Simulation summary

Hf8Ti8C7N8 [R-3m] by PBEsol -> B_0 252 GPa
low-temperature monoclinic bismuth phosphate by r2SCAN -> B_0 108 GPa [lab value: bulk modulus 101 GPa (monazite-type monoclinic (phase II), 300 K, high-pressure powder XRD)]
Ac5Ni2Pd2In [P2/m] by r2SCAN -> B_0 52 GPa
Ca₅LaCu₁₆Al₇ [Cm, #8] by r2SCAN -> B_0 72 GPa
WPt₃ [Pmmn, #59] by r2SCAN -> B_0 307 GPa
V₄Au₂C₃ [P6̄m2, #187] by r2SCAN -> B_0 223 GPa
Mn₃Fe₃Ga₂ [Pmmm, #47] by r2SCAN -> B_0 121 GPa
TlGaI₄ [P2₁/c, #14] by r2SCAN+rVV10 -> B_0 11 GPa